BaLaNiSbO6 [Cm], at 8 GPa by r2SCAN -> net magnetic moment μ 0.20 μ_B/atom
YbMnIn5 intermetallic [P4/mmm] by WC+SOC -> net magnetic moment μ 0.43 μ_B/atom
Eu2H3I [P-3m1] by r2SCAN -> net magnetic moment μ 2.33 μ_B/atom
iron palladium aluminum boride Fe2PdAl2B2 [Cmmm], -2.4% biaxial (001) strain at constant perpendicular cell length by HSE06 -> net magnetic moment μ 0.53 μ_B/atom
FePtPdNi5 intermetallic [P4/mmm] by PBEsol -> net magnetic moment μ 0.81 μ_B/atom
LiP2VS6 [P2/c] by M06-SX (remark: not the ground state) -> net magnetic moment μ 0.20 μ_B/atom
Eu4PdCuZn2 intermetallic [P-6m2] by rVV10 -> net magnetic moment μ 3.66 μ_B/atom
gadolinium carbide Gd2C [R-3m], uniaxial strain ε = -1% along [0001] by PBEsol+SOC -> net magnetic moment μ 5.07 μ_B/atom [experiment: unstrained Gd2C (anti-CdCl2-type layered rhombohedral, R-3m): saturation moment per atom = 5.2 μB (single crystal, 2 K, vibrating sample magnetometry)]
D019 Fe3Ge [P63/mmc], uniaxial strain ε = +2.4% along [0001] by r2SCAN+SOC -> net magnetic moment μ 1.83 μ_B/atom [experiment: unstrained Fe3Ge (hexagonal DO19, P63/mmc): saturation moment per atom = 1.637 μB (5 K, VSM magnetometry)]
yttrium iron oxide Y2Fe2O5 [P42/m] by optB88-vdW -> net magnetic moment μ 0.44 μ_B/atom
ScPtCo2 intermetallic [P4/mmm], parallel spins by WC -> net magnetic moment μ 0.65 μ_B/atom
strontium copper cadmium fluoride SrCuCd2F8 [Cmmm] by HSE06 -> net magnetic moment μ 0.08 μ_B/atom
Ag2CrO2 [P-3m1], spins parallel by LDA+U+SOC -> net magnetic moment μ 0.54 μ_B/atom
iron ruthenium silicide FeRu5Si4 [P4/mmm] by mBEEF (remark: not the ground state) -> net magnetic moment μ 0.42 μ_B/atom
iron germanide Fe5Ge2 [Ibam], (001) in-plane biaxial strain of +2% by PBEsol -> net magnetic moment μ 1.37 μ_B/atom
Fe2P2O7 [C2/m], under uniaxial strain of +1% in the [010] direction, other dimensions fixed by HSE06 -> net magnetic moment μ 0.73 μ_B/atom
AgMn2SbTe4 [I-42m], in the AgCu2SbTe4 lattice by HSE06 -> net magnetic moment μ 1.25 μ_B/atom
Nb4V4Ru4Al3Ga [P-43m] by MS-PBEl -> net magnetic moment μ 0.74 μ_B/atom
manganese cobalt niobium silicide MnCoNbSi2 [I-4m2], in the MnCoZrSi2 lattice by HSE06 -> net magnetic moment μ 1.00 μ_B/atom
barium iron tantalum oxide Ba3FeTa2O9 [P-3m1], (0001) in-plane biaxial strain of +3% by r2SCAN -> net magnetic moment μ 0.27 μ_B/atom
Sr2Li2CoO2Se2 [I4/mmm] by PBEsol -> net magnetic moment μ 0.25 μ_B/atom
Hf3Zr2MnGaSb2 [Amm2], magnetic moments reversed on every other (100) plane by MS1 -> net magnetic moment μ 0.00 μ_B/atom
MnGa2SbO8 [Cmmm], at 15 GPa by HSE06 -> net magnetic moment μ 0.17 μ_B/atom
lead chromium fluoride PbCrF6 [Fm-3m] by PBEsol -> net magnetic moment μ 0.25 μ_B/atom
CrAl intermetallic [I41/amd] by r2SCAN -> net magnetic moment μ 1.64 μ_B/atom
lanthanum nickel oxide LaNi7O12 [Im-3], in the LuNi7O12 lattice by N12 -> net magnetic moment μ 0.17 μ_B/atom
spinel Ni2GeO4, uniaxial strain ε = +3% along [110] by vdW-DF2 -> net magnetic moment μ 0.57 μ_B/atom
ErAlB2O6 [R-3] by PBEsol+SOC -> net magnetic moment μ 0.29 μ_B/atom
IrCo6Ni5 [Cmmm], +1.5% uniaxial strain along [001] by HSE06 -> net magnetic moment μ 1.37 μ_B/atom
chromium rhodium telluride CrRh2Te4 [C2/m] by r2SCAN -> net magnetic moment μ 0.57 μ_B/atom
copper iridium bromide CuIrBr6 [C2/m] by rev-vdW-DF2 -> net magnetic moment μ 0.04 μ_B/atom
CrAl2 intermetallic [Pnma], magnetic moments reversed on every other (010) plane by LAK -> net magnetic moment μ 0.00 μ_B/atom